Simulation summary

crystal, space group, system, experiment, functional, remark, result
NaMnO2, #2, +0.5% strain applied along the [001] axis, -, vdW-DF, -, calculated band gap 1.68 eV
K3NaTe2O6, #147, biaxially strained by -3.6% in the (0001) plane, -, DFT-PBEsol, -, "hole mass (harmonic mean over directions) 2.146 m_e; energy relative to the unstrained cell 13.70 meV/atom; mean in-plane stress, positive in tension -3.468 GPa"
Ga4AlP2Bi3, #160, -, -, DFT (LDA), -, volume 26.1 Å³/atom
KAlTi2O6, Amm2, -, -, MACE-MPA-0 (machine-learned potential), -, bulk modulus 76 GPa
CaAgAs, #189, -, "a = 7.204, c = 4.27 Å (hexagonal P-62m, powder XRD)", DFT-PBE, -, lattice constant a 7.256 Å; lattice constant c 4.308 Å; density 5.653 g/cm³; mean distance to the nearest neighbour 2.848 Å; shortest distance from Ag to its first shell of neighbours 2.767 Å; longest distance from Ag to its first shell of neighbours 3.386 Å
TiCo, #221, biaxially strained by +1.5% in the (001) plane, -, DFT-r2SCAN, -, lowest optical phonon at the zone centre (negative if imaginary) 235.5 cm⁻¹
InScN2, #8, -, -, DFT-r2SCAN, doubtful, hole mass (harmonic mean over directions) 2.052 m_e
Fe3Ni2, P4/mmm, "+1.5% biaxial strain in the (100) plane, other dimensions held", -, PET-OMat-S (machine-learned potential), -, "energy relative to the unstrained cell 6.812 meV/atom; mean in-plane stress, positive in tension 6.236 GPa"
Sr2PbTiO6, #87, -, -, DFT-PBEsol, -, calculated smallest direct gap 1.725 eV
WS2, -, sheet, -, PET-MAD-S 1.6+D3(BJ) (machine-learned potential), -, mean in-plane Young's modulus of the sheet 140.9 N/m
ZrNbO4, #26, -, -, DFT-PBE, -, energy of formation -2.91 eV/atom
BaSrTi2O6, #160, biaxially strained by +2% in the (0001) plane, -, DFT-PBEsol, -, mean electron mass 1.11 m_e
Co6TiSiGe5, #183, -, -, DFT (LDA), -, net moment 0.00 μB/atom
Cd2STe, #115, -, -, DFT-PBEsol, -, calculated smallest direct gap 0.450 eV
Mn3Ni2Si, #227, biaxially strained by +1% in the (001) plane, -, DFT-PBEsol, -, "density of states within about 0.4 eV of the Fermi level 0.738 states/eV per atom; spin polarisation near the Fermi level -23.58 %; largest spin moment on one atom 3.264 μB; energy relative to the unstrained cell 2.090 meV/atom; mean in-plane stress, positive in tension 2.926 GPa"
SnSeTe, #186, keeping the MoSeTe lattice, -, PBE+D3(BJ), doubtful, density of states within about 0.2 eV of the Fermi level 0.594 states/eV per atom
WMo3S8, #25, -, -, DFT-HSE06, -, calculated band gap 1.35 eV
SrCaTiMnO6, #47, biaxially strained by -0.75% in the (001) plane, -, RPBE, -, net moment 0.30 μB/atom
LiMg, #123, -, -, DFT-PBEsol, "doubtful: the k-mesh, or the interpolation on it, may be too coarse", elastic constant C11 39.42 GPa; elastic constant C12 18.92 GPa; elastic constant C13 22.08 GPa; elastic constant C33 31.35 GPa
Ge2V2Te5, #164, -, -, DFT (LDA), -, density of states within about 0.2 eV of the Fermi level 0.899 states/eV per atom; spin polarisation near the Fermi level 95.80 %; largest spin moment on one atom 1.992 μB
Ti2S2Se, -, two-dimensional crystal, -, WC, -, calculated band gap 0.00 eV
CaSeO4, #216, -, "CaSeO4 (tetragonal, I41/a): density = 3.93 g/cm³", DFT-PBEsol, -, density 3.023 g/cm³; mean distance to the nearest neighbour 1.882 Å; lattice constant a 7.381 Å; mean distance from the Ca site to its 12 nearest neighbours 3.052 Å
CrFeCuIn, P4mm, at 2 GPa, -, SevenNet-l3i5 (machine-learned potential), not the ground state, volume 14.3 Å³/atom
NbP, #194, wurtzite starting geometry, -, WC, -, density of states within about 0.2 eV of the Fermi level 0.497 states/eV per atom; mean Fermi velocity 4.330 10⁵ m/s